Calculated properties

When CoCuNb [Imma] is calculated with PET-OMat-S (machine-learned potential), the volume is 13.3 Å³ per atom.
When HgZn2Sn3P6 [P-4m2] (-2% biaxial strain in the (110) plane) is calculated with PET-MAD-S 1.6 (machine-learned potential), the volume is 23.1 Å³ per atom.
We ran r2SCAN meta-GGA on GeO6Si2 [C222] (-2% biaxial strain in the (001) plane) and found that its volume is 14.3 Å³ per atom.
When Hf4S5Se3 [Cm] is calculated with DFT (PBEsol), the volume is 23.0 Å³ per atom.
When AlGaNSb [P3m1] is calculated with DFT (PBE), the volume is 19.0 Å³ per atom.
When EuReBC [Pmmn] is calculated with PBE+U, the volume is 14.4 Å³ per atom.
When Cd2STe [P4/mmm] is calculated with DFT (PBE), the volume is 24.8 Å³ per atom.
When rock-salt RbBr [Fm-3m] is calculated with PET-MAD-S 1.6 (machine-learned potential), the volume is 41.8 Å³ per atom. In experiments on it, the volume is 40.65 Å³/atom (diffraction).
When phenacite-type Ge3N4 is calculated with DFT (PBEsol), the volume is 12.6 Å³ per atom.
When ScYO3 [P63/mmc] (at 9 GPa) is calculated with PET-OMat-S (machine-learned potential), the volume is 13.5 Å³ per atom.
We ran DFT (PBEsol) on FeMnTiV [P4mm] (at 5 GPa) and found that its volume is 11.8 Å³ per atom.
When zinc-blende GeSn (at 1.5 GPa) is calculated with DFT (PBEsol), the volume is 28.0 Å³ per atom.
When AlC2Zr [P4/mmm] is calculated with TPSS, the volume is 11.8 Å³ per atom.
We ran PET-OMat-S (machine-learned potential) on Ga5AlAs6 [Cm] and found that its volume is 23.8 Å³ per atom.
When CaO6Ru2Sr [I-42m] (-2% uniaxial strain along [100]) is calculated with SevenNet-0 (machine-learned potential), the volume is 12.1 Å³ per atom.
We ran MACE-MPA-0 (machine-learned potential) on Ag5CuSn2 [Pmm2] (-0.75% uniaxial strain along [100]) and found that its volume is 18.6 Å³ per atom.
When Sb2S3 [R-3m] (-0.5% biaxial strain in the (0001) plane) is calculated with PBE+D3(BJ), the volume is 23.5 Å³ per atom. In experiments on unstrained Sb2S3 (Pnma), the volume is 24.41 Å³/atom (diffraction).
When O3SrTi [P4mm] is calculated with DFT (PBE), the volume is 12.4 Å³ per atom. Experiment gives O3SrTi (Pm-3m) a volume of 11.91 Å³/atom (diffraction).
When Bi2Pb3 [P-3m1] is calculated with PET-OMat-S (machine-learned potential) (remark: doubtful: it relaxed to a cell whose proportions differ from the given one's by over 8%), the volume is 36.1 Å³ per atom.
When PbS7Zn6 [R3m] is calculated with PET-OMat-S (machine-learned potential), the volume is 21.9 Å³ per atom.
When OSeV [Cmmm] is calculated with DFT (PBE), the volume is 14.7 Å³ per atom.
We ran DFT (PBEsol) on Cu3O5Zn2 [R-3m] and found that its volume is 9.4 Å³ per atom.
We ran DFT (PBEsol) on AuCdPdPt [P2/m] (+3% biaxial strain in the (001) plane) and found that its volume is 16.7 Å³ per atom.
We ran rVV10 on MoSSe3W [P3m1] and found that its volume is 20.7 Å³ per atom.
We ran DFT (PBEsol) on SiO2 [Ima2] and found that its volume is 18.2 Å³ per atom. When SiO2 (P3221) is measured, the volume is 13.03 Å³/atom (diffraction).
We ran PET-OMat-S (machine-learned potential) on CaP2Pd2 [I4/mmm] and found that its volume is 17.0 Å³ per atom.
When NiSi [F-43m] is calculated with DFT (PBE), the volume is 17.1 Å³ per atom. As measured, NiSi (Pnma) has a volume of 12.10 Å³/atom (diffraction).
When Cu2GaInO4 [P-3m1] is calculated with DFT (PBE), the volume is 12.9 Å³ per atom.
We ran PBE+D3(BJ) on NbSnTe4 [P2/m] and found that its volume is 28.9 Å³ per atom.
We ran DFT-LDA on C2CdSnTi4 [P-6m2] (-1.2% biaxial strain in the (0001) plane) and found that its volume is 13.9 Å³ per atom.
We ran PET-OMAD-S (machine-learned potential) on InS [I4/mcm] and found that its volume is 24.0 Å³ per atom. Measurements on InS (Pnnm) find a volume of 23.29 Å³/atom (diffraction).
When BaRh2P2 [I4/mmm] is calculated with DFT (PBE), the volume is 20.0 Å³ per atom.